Computed values

C40 VSi2 (P6422) by HSE06+D3 -> unit-cell parameter a 4.439 Å, length of lattice vector c 6.226 Å [experiment: a = 4.562, c = 6.359 Å (hexagonal, CrSi2 type)]
tetragonal silver gallium ditelluride (I-42d) by PBE0 -> unit-cell parameter a 6.375 Å, length of lattice vector c 12.128 Å [experiment: a = 6.301, c = 11.96 Å (chalcopyrite, 298 K)]
double perovskite strontium aluminum niobate by revPBE+D3 -> unit-cell parameter a 7.798 Å [experiment: a = 7.779 Å (295 K, X-ray powder diffraction)]
cubic CeRu4P12 (Im-3) by MS2 -> unit-cell parameter a 8.034 Å [experiment: a = 8.038 Å (X-ray diffraction)]
monoclinic zirconium triselenide (P2_1/m) by vdW-DF-cx -> unit-cell parameter a 5.376 Å, b 3.725 Å, length of lattice vector c 9.380 Å, crystallographic angle β 97.26 ° [experiment: a = 5.415, b = 3.753 Å (monoclinic quasi-1D ZrSe3, 300 K, powder XRD, on the paper's own axes)]
tetragonal CoGa3 (P4_2/mnm) by PBE+D3 -> unit-cell parameter a 6.199 Å, length of lattice vector c 6.377 Å [experiment: a = 6.26, c = 6.48 Å (CoGa3 type, tP16)]
Co2TiSi (Fm-3m) by LAK -> unit-cell parameter a 5.790 Å [experiment: a = 5.743 Å]
orthorhombic K2AgVS4 (Fddd) by r2SCAN+D4 -> unit-cell parameter a 5.778 Å, b 12.887 Å, length of lattice vector c 22.054 Å [experiment: a = 5.807, b = 12.939, c = 22.296 Å (diffraction, on the paper's own axes)]
cerussite (lead(II) carbonate) (Pnma) by B3LYP -> unit-cell parameter a 6.342 Å, b 5.236 Å, length of lattice vector c 8.576 Å [experiment: a = 6.147, b = 5.183, c = 8.499 Å (diffraction, on the paper's own axes)]
hexagonal yttrium manganate (P6_3cm) by optB86b-vdW -> unit-cell parameter a 6.099 Å, length of lattice vector c 11.478 Å [experiment: a = 6.125, c = 11.41 Å (hexagonal)]
cubic Laves phase HoPt2 by rev-vdW-DF2 -> unit-cell parameter a 7.621 Å [experiment: a = 7.591 Å (powder X-ray diffraction)]
rhombohedral sodium indate (R-3m) by optB86b-vdW -> unit-cell parameter a 3.257 Å, length of lattice vector c 16.383 Å [experiment: a = 3.235, c = 16.35 Å (CsCl2I type)]
delafossite copper indium oxide (R-3m) by MS2 -> unit-cell parameter a 3.310 Å, length of lattice vector c 17.284 Å [experiment: a = 3.292, c = 17.388 Å (delafossite)]
monoclinic NaCeP2Se6 (P2_1/c) by r2SCAN+rVV10 -> unit-cell parameter a 12.112 Å, b 7.681 Å, length of lattice vector c 11.686 Å, crystallographic angle β 111.77 °
lanthanum iron oxide perovskite (Pnma) by LAK -> unit-cell parameter a 5.631 Å, b 7.936 Å, length of lattice vector c 5.593 Å [experiment: a = 5.56, b = 7.851, c = 5.555 Å (295 K, powder XRD, on the paper's own axes)]
tetrahedrite Cu12Sb4S13 by DFT (PBE) -> unit-cell parameter a 10.389 Å [experiment: a = 10.34 Å (tetrahedrite)]